First-principles data

At the DFT-PBE level, ordered Ge0.75Si0.25O2 (space group Immm) (uniaxial strain ε = -3.6% along [100]) shows a calculated band gap E_g of 2.37 eV.
At the PW91 level, WTiLi2O6 (space group R3) shows a cell volume per atom of 10.9 Å³/atom.
According to rev-vdW-DF2, Ti2Mo2CN (space group Pm) (remark: doubtful: it includes the strain energy of another functional's geometry) has a ΔH_f of -0.81 eV/atom.
At the DFT-PBEsol level, TaPb2LaO6 (space group R-3) (remark: doubtful) shows a hole effective mass (harmonic mean over directions) of 0.762 m0.
At the DFT-PBE level, alpha-Si3N4 (space group P31c) shows a ΔH_f of -1.10 eV/atom. As measured, it has a formation enthalpy of -828.9 kJ/mol, or -1.227 eV/atom (α).
At the vdW-DF-cx level, PdAuAg6 (space group P4/mmm) (-2.4% biaxial strain in the (001) plane) shows a cell volume per atom of 16.5 Å³/atom.
At the DFT (LDA) level, ordered Ge0.2Si0.8C (space group I-4m2) (under biaxial strain of +2.4% in the (001) plane) shows a calculated band gap E_g of 1.13 eV.
At the RPBE level, Nb2CSi (space group R-3m) (pressure: 15 GPa) shows a density of states within about 0.2 eV of the Fermi energy of 0.639 states/eV per atom and a mean Fermi speed of 4.746 10⁵ m/s.
According to PBEsol+D3(BJ), ZnCdAsCl (space group R3m) has a ΔH_f of -0.20 eV/atom.
At the SevenNet-0 (machine-learned potential) level, Cu5Ni (space group C2/m) shows a cell volume per atom of 11.5 Å³/atom.
According to SevenNet-l3i5 (machine-learned potential), InAlSb2 (space group Pmn21) (-1.5% biaxial strain in the (100) plane) has an E(ε) − E(0) of 2.999 meV atom⁻¹ and a mean biaxial stress (tension positive) of -0.963 GPa.
According to WC, Ge2Sc2Se5 (space group P-3m1) (remark: doubtful: it includes the strain energy of another functional's geometry) has a ΔH_f of -1.02 eV/atom.
According to DFT-PBEsol, MgS (space group P63mc) has a cell volume per atom of 22.5 Å³/atom. In the lab, MgS (Fm-3m) shows a volume of 17.61 Å³/atom (diffraction).
At the LAK level, AlIn2Sc2N5 (space group R3m) (uniaxial strain ε = -0.75% along [0001]) (remark: doubtful: the k-points may have missed a band edge, or a crossing of bands) shows a calculated band gap E_g of 1.73 eV.
At the MACE-MPA-0 (machine-learned potential) level, Ni3Ru3Sc2C2 (space group P-4m2) (remark: without LO-TO splitting) shows a highest Γ-point phonon frequency of 556 cm-1.
At the PBE+U level, NaMn2F7 (space group Cmmm) shows a cell volume per atom of 14.1 Å³/atom.
At the DFT-PBEsol level, Ni6GeSi (space group P4/mmm) (-2.4% biaxial strain in the (001) plane) shows a strain component in the direction normal to (001) of 2.487 %.
At the DFT-PBE level, Al (uniaxial strain ε = +1% along [111]) shows a calculated band gap E_g of 0.00 eV. Measurements on unstrained Al (Fm-3m) find a band gap of 0 eV (a metal, no gap).
According to DFT-PBE, HfN (space group P63/mmc) ([0001] axis strained by +2.4%, remaining dimensions unchanged) (remark: doubtful) has a mean Fermi speed of 4.986 10⁵ m/s.
At the DFT-PBEsol level, As2O2Te (space group R3m) shows a calculated direct band gap of 0.543 eV.
According to HSEsol, a 2D sheet of SnTiF8 (both in-plane lattice constants changed by -2%) has an electron affinity (EA) of 6.43 eV.
At the HSE06@PBE level, a sheet of SnPt2S6 shows a valence band maximum below the vacuum level of 7.06 eV.
At the vdW-DF-C09 level, LiFeAs2O7 (space group C2) shows a largest local spin magnetic moment μ_spin of 4.002 Bohr magnetons. As measured, it has an ordered moment of 4.28 μB (for Fe, incommensurate spiral structure, neutron powder diffraction).
At the vdW-DF-C09 level, RuReV2 (space group Fm-3m) shows a density of states within about 0.2 eV of the Fermi energy of 0.937 states/eV per atom.